Calculated properties

With rev-vdW-DF2, we obtain for LiCdAs (space group R3̄m) a formation energy of -0.30 eV per atom.

Calculations on Zr₃Pd₄BiAs₃ (space group I222) with DFT-PBEsol yield a formation energy of -0.67 eV per atom.

Calculations on LaV₂Si₂C (space group P4/mmm) with BEEF-vdW yield a formation energy of -0.61 eV per atom.

Calculations on La₂RuC (space group Immm) with DFT-HSE06 (remark: doubtful: it includes the strain energy of another functional's geometry) yield a formation energy of -0.26 eV per atom.

Calculations on K2GaInO4 (space group P2/m) with r2SCAN+rVV10 yield a formation energy of -1.89 eV per atom.

Calculations on SrLaPt₂P₂ (space group P3̄m1) with vdW-DF-cx yield a formation energy of -1.29 eV per atom.

With DFT-PBEsol, we obtain for Pb₄SnS₄Se (space group R3̄m) a formation energy of -0.53 eV per atom.

Calculations on TaV₃Mo₄ (space group Pmmm) with DFT-HSE06 yield a formation energy of -0.13 eV per atom.

With r2SCAN+D3(BJ), we obtain for Ba4SbTe2I (space group I4/mmm) a formation energy of -1.94 eV per atom.

Calculations on L10 PdCu with r2SCAN+rVV10 (remark: doubtful: it includes the strain energy of another functional's geometry) yield a formation energy of -0.13 eV per atom. In experiments on PdCu (Pm-3m), the formation enthalpy is -25.3 kJ/mol.

Calculations on BiPO4 (space group Cmcm) with PBEsol+D3 yield a formation energy of -2.03 eV per atom. In experiments on BiPO4 (monoclinic, P21/c), the formation enthalpy is -1173 kJ/mol, or -2.026 eV/atom.

Calculations on Zn₆InSn (space group P6̄m2) with r2SCAN+D3(BJ) yield a formation energy of 0.18 eV per atom.

With r2SCAN+SOC, we obtain for Ti₂VPd (space group P4₂/mmc) a formation energy of -0.28 eV per atom.

With r2SCAN+SOC, we obtain for SrYSi (space group I4/mmm) a formation energy of -0.53 eV per atom.

With DFT-PBEsol, we obtain for W₂NbAl (space group P4₂/mmc) a formation energy of -0.14 eV per atom.

With DFT-HSE06, we obtain for RbAuH₂ (space group R3̄m) a formation energy of -0.26 eV per atom.

With PET-OMat-S (machine-learned potential), we obtain for LaIr (space group P6₃/mmc) a formation energy of -0.74 eV per atom.

Calculations on LiNbIrIn (space group F4̄3m) with DFT-r2SCAN yield a formation energy of -0.54 eV per atom.

With mBEEF, we obtain for Sc2In3YN6 (space group C2/m) (remark: doubtful: it includes the strain energy of another functional's geometry) a formation energy of -0.89 eV per atom.

With DFT-PBEsol, we obtain for PdSiTe (space group F-43m) a formation energy of -0.11 eV per atom.

With optPBE-vdW, we obtain for YLu₂F₃Br₆ (space group C2/m) a formation energy of -2.88 eV per atom.

Calculations on CdMg2SeTe2 (space group C222) with SevenNet-l3i5 (machine-learned potential) yield a formation energy of -0.73 eV per atom.

With DFT (LDA), we obtain for Ge2STe3 (space group Cm) (remark: doubtful: it includes the strain energy of another functional's geometry) a formation energy of 0.04 eV per atom.

Calculations on ZrPt₂S₆ (space group C2/m) with HSE06+D3(BJ) yield a formation energy of -0.92 eV per atom.

With DFT (LDA), we obtain for B-type Y₂O₃ (remark: doubtful: it includes the strain energy of another functional's geometry) a formation energy of -3.97 eV per atom. When Y2O3 (Ia-3) is measured, the formation enthalpy is -1906.7 kJ/mol.

Calculations on Ge₂SSe₂Te (space group P3m1) with SCAN+rVV10 yield a formation energy of -0.09 eV per atom.

With r2SCAN+D3(BJ)-ATM, we obtain for Zr2Ta2Rh (space group I4/mmm) a formation energy of -0.34 eV per atom.

Calculations on Mg3IrGa3Ge2 (space group P-62m) with MACE-MPA-0 (machine-learned potential) yield a formation energy of -0.29 eV per atom.

With DFT-PBEsol, we obtain for Ta₃ZrW₂C₃ (space group P3m1) a formation energy of -0.45 eV per atom.

With PET-OMAD-S (machine-learned potential), we obtain for In₂Al₂AsBi₃ (space group P3m1) a formation energy of 0.03 eV per atom.

With DFT (LDA), we obtain for BaYSe₂F (space group P4/mmm) (remark: doubtful: it includes the strain energy of another functional's geometry) a formation energy of -2.62 eV per atom.

Calculations on ScIn₂AlO₆ (space group C2/m) with DFT-r2SCAN yield a formation energy of -2.63 eV per atom.